Q: What does MACE-MPA-0 (machine-learned potential) give for cubic zinc monosulfide (at 2 GPa)?
A: The average volume per atom is 19.7 Å^3/atom.
When ZnS (F-43m) at ambient pressure is measured, the volume is 20.51 Å³/atom (diffraction).

Q: What does GFN1-xTB (tight binding) give for monoclinic InGa3AlN5 [Cm] (+2% uniaxial strain along [100])?
A: The average volume per atom is 13.7 Å^3/atom.

Task: estimate the PBE+D3(BJ) result for Al5P4As [I-4] (-1.2% uniaxial strain along [001]).
Answer: average volume per atom 20.6 Å^3/atom

Task: estimate the DFT-PBE result for trigonal Sc2Al3BN6 [P3m1].
Answer: average volume per atom 11.2 Å^3/atom

Task: estimate the DFT (r2SCAN) result for monoclinic InLiO [C2/m].
Answer: average volume per atom 16.4 Å^3/atom

Task: estimate the DFT-PBEsol result for orthorhombic FePI [Pmn21] (+1% uniaxial strain along [010]).
Answer: average volume per atom 17.8 Å^3/atom

Q: What does PET-OMat-S (machine-learned potential) give for rhombohedral magnesium dioxide [R-3m]?
A: The average volume per atom is 10.3 Å^3/atom.

Task: estimate the DFT-PBE result for trigonal HfSi7C8 [P3m1].
Answer: average volume per atom 11.1 Å^3/atom